r2SCAN run on triclinic Ni2In2O7 in P-1, #2 finished: largest atomic moment = 1.87 μB, magnetisation = 0.00 T, lead of parallel spins over the best other order = -30 meV per magnetic atom
r2SCAN+rVV10 run on tetragonal Mg2HfTe4(100) surface in P4_122, #91 finished: surface energy = 0.52 J/m²
r2SCAN+U run on rhombohedral MgNiO3 in R3c, #161 finished: bulk modulus = 198 GPa
r2SCAN+U run on orthorhombic NiCoSiO4 in Imma, #74 finished: shear modulus = 100 GPa, Young's modulus = 260 GPa
r2SCAN run on cubic Tl3PaF8(110) surface in Pm-3m, #221 finished: surface energy = 0.16 J/m²
r2SCAN+rVV10 run on monoclinic B7O2N5F2 in P2_1, #4 finished: shear modulus = 29 GPa, Young's modulus = 74 GPa
HSE06 run on hexagonal HfP2S7 in P6_222, #180 finished: net magnetic moment = 0.00 μB per atom
r2SCAN run on cubic LiSc3Al2 in Fd-3m, #227 finished: volume = 19.9 Å³ per atom
r2SCAN run on tetragonal BaCu2Se2 in I4/mmm, #139 finished: volume = 21.5 Å³ per atom [measured: volume 21.52 Å³/atom (diffraction)]
r2SCAN run on cubic LiBa2IrO6 in Fm-3m, #225 finished: formation energy = -2.03 eV per atom
HSE06 run on trigonal CrV4MoO9 in P-3, #147 finished: formation energy = -2.51 eV per atom
r2SCAN run on SrCaNi4 in F-43m finished: computed band gap = 0.00 eV